Calculations on AlInMgO₄ [R3m] with DFT (LDA) yield a computed largest energy gap near the Fermi level of 2.277 eV and a computed electronic gap between occupied and empty levels of 2.277 eV. With PBE0, we obtain for the Li(Na) defect in Ti₂LaNaO₆ [I4̄2m] (on 1 of 4 sublattice sites) a computed largest energy gap near the Fermi level of 4.300 eV and a computed electronic gap between occupied and empty levels of 4.300 eV. With PBE0@PBE, we obtain for the Sn(Si) defect in ordered Ge₀.₇₅Si₀.₂₅ [C2/m] (on 1 of 12 sublattice sites) a computed largest energy gap near the Fermi level of 1.603 eV and a computed electronic gap between occupied and empty levels of 1.603 eV. With DFT-PBEsol, we obtain for the In(Sn) defect (site 2 of 2) in ordered Sn₀.₅Si₀.₅O₂ [P2] (on 1 of 6 sublattice sites) a computed largest energy gap near the Fermi level of 2.411 eV and a computed electronic gap between occupied and empty levels of 0.000 eV. Calculations on ordered Mg₀.₄Zn₀.₆S [R3m] with AM05 yield a computed largest energy gap near the Fermi level of 2.558 eV and a computed electronic gap between occupied and empty levels of 2.558 eV. Calculations on ordered Ge₁.₅Sn₁.₅N₄ [Pm] with hybrid DFT (HSE06) yield a computed largest energy gap near the Fermi level of 2.066 eV and a computed electronic gap between occupied and empty levels of 2.066 eV. Calculations on SnSSe [P3m1] with hybrid DFT (HSE06) yield a computed largest energy gap near the Fermi level of 1.271 eV and a computed electronic gap between occupied and empty levels of 1.271 eV. Experimentally, SnSSe (alloy, P-3m1) has a band gap of 1.59 eV (nanostructure, diffuse reflectance). With DFT-PBE, we obtain for the neutral Clᵢ defect in fluorite-type BaCl₂ (24-atom supercell) a computed largest energy gap near the Fermi level of 5.164 eV and a computed electronic gap between occupied and empty levels of 0.000 eV. Calculations on a neutral Ga vacancy in GaAl2BN4 [Aem2] (32-atom cell) with DFT-PBE yield a computed largest energy gap near the Fermi level of 1.910 eV and a computed electronic gap between occupied and empty levels of 0.280 eV. With DFT (LDA), we obtain for the Cl(Se) defect in ordered InSe₀.₅S₀.₅ [R3m] (on 1 of 7 sublattice sites) a computed largest energy gap near the Fermi level of 0.264 eV and a computed electronic gap between occupied and empty levels of 0.000 eV. With DFT (LDA), we obtain for the As(S) defect in MnS [R3̄m] (on 1 of 14 sublattice sites) a computed largest energy gap near the Fermi level of 0.328 eV and a computed electronic gap between occupied and empty levels of 0.000 eV. Calculations on Ga₄TeSeS₂ [R3m] with PBE+D3 yield a computed largest energy gap near the Fermi level of 0.355 eV and a computed electronic gap between occupied and empty levels of 0.355 eV. With DFT-PBE, we obtain for Pb substituting for Cu (6-fold site) in Ba2NaAgCu2O4 [P-1] (1 in 6) a computed largest energy gap near the Fermi level of 0.504 eV and a computed electronic gap between occupied and empty levels of 0.504 eV. With DFT (LDA), we obtain for the Ba(Y) defect (site 2 of 3) in InScY₆N₈ [C2/m] (on 1 of 12 sublattice sites) (remark: doubtful: a missing or small moment may come from starting with too little spin, or none) a computed largest energy gap near the Fermi level of 0.485 eV. Calculations on the neutral V(Te) defect (3-fold site) in GeBi₂Te₄ [R3̄m] (28-atom supercell) with optB88-vdW yield a computed largest energy gap near the Fermi level of 0.449 eV and a computed electronic gap between occupied and empty levels of 0.449 eV. When undoped GeBi2Te4 (R-3m) is measured, the band gap is 0.18 eV. With HSE06@PBE, we obtain for the neutral In(Al) defect (site 1 of 2) in Al₂GaInO₆ [Cm] (30-atom supercell) a computed largest energy gap near the Fermi level of 4.393 eV and a computed electronic gap between occupied and empty levels of 4.393 eV.